Calculated properties

With PET-OMAD-S (machine-learned potential), we obtain for monoclinic RbLiTl$_2$BrCl$_3$ (Pm) a volume of 31 Å³/atom. Calculations on HfRuCoGa (F-43m) with hybrid DFT (HSE06) yield a volume of 14 Å³/atom. Calculations on tetragonal Sc$_2$TiGaC (P4/mmm) with HISS yield a volume of 16 Å³/atom. Calculations on monoclinic InSbF$_6$ (C2/m) with DFT (r2SCAN) yield a volume of 18 Å³/atom. Calculations on rhombohedral ZnGePAs (R3m) with DFT-PBEsol yield a volume of 21 Å³/atom. With DFT-PBEsol, we obtain for orthorhombic CN (Pnnm) a volume of 6 Å³/atom. Calculations on SrIr2Si2 (I4/mmm) with TPSS yield a volume of 18 Å³/atom. With PET-OMAD-S (machine-learned potential), we obtain for orthorhombic Ta$_5$Ge (Cmmm) a volume of 17 Å³/atom. With HISS, we obtain for tetragonal K$_2$AlH$_5$ (P4/mmm) a volume of 15 Å³/atom. Calculations on monoclinic Ga$_3$In$_2$As$_4$Sb (Cm) with SevenNet-0 (machine-learned potential) yield a volume of 27 Å³/atom. With DFT-PBEsol, we obtain for Pb3SSeTe (P3m1, trigonal) a volume of 29 Å³/atom. With DFT-PBEsol, we obtain for Al4As2PSb (I-4) a volume of 24 Å³/atom. Calculations on hexagonal Zn$_3$SeC$_3$ (P$\bar{6}$m2) with DFT (r2SCAN) yield a volume of 13 Å³/atom. With DFT-PBEsol, we obtain for orthorhombic Hg$_3$Zn$_2$Te$_5$ (Imm2) a volume of 32 Å³/atom. In the lab, LiInS2 (Pna21) shows a volume of 22.43 Å³/atom (diffraction). With DFT (LDA), we obtain for tetragonal LiInS$_2$ (P$\bar{4}$m2) a volume of 21 Å³/atom. Calculations on monoclinic La$_2$Ag$_2$O$_5$ (C2/m) (under 8 GPa) with hybrid DFT (HSE06) yield a volume of 14 Å³/atom. Calculations on tetragonal Si$_5$CGe$_4$ (I$\bar{4}$m2) (under 3 GPa) with rMS-RPBEl yield a volume of 18 Å³/atom. Calculations on tetragonal Rh$_2$NiAl (P4/mmm) with MACE-MPA-0 (machine-learned potential) yield a volume of 13 Å³/atom. With hybrid DFT (HSE06), we obtain for monoclinic Ba$_3$SrZn$_2$Bi$_2$Sb$_2$ (Pm) a volume of 36 Å³/atom. Calculations on Al2InGa2As5 (Cm) (-2.4% biaxial strain in the (010) plane) with hybrid DFT (HSE06) yield a volume of 23 Å³/atom. With HSEsol, we obtain for cubic Ru$_4$Cu$_3$NiP$_4$ (P$\bar{4}$3m) a volume of 13 Å³/atom. With MS-PBEl, we obtain for tetragonal MgZn$_4$O$_5$ (I$\bar{4}$m2) a volume of 12 Å³/atom. Calculations on tetragonal In$_5$As$_4$Sb (I$\bar{4}$) with PET-OMat-S (machine-learned potential) yield a volume of 31 Å³/atom. With DFT (r2SCAN), we obtain for tetragonal Cd$_2$Hg$_2$ZnS$_5$ (I$\bar{4}$m2) a volume of 24 Å³/atom.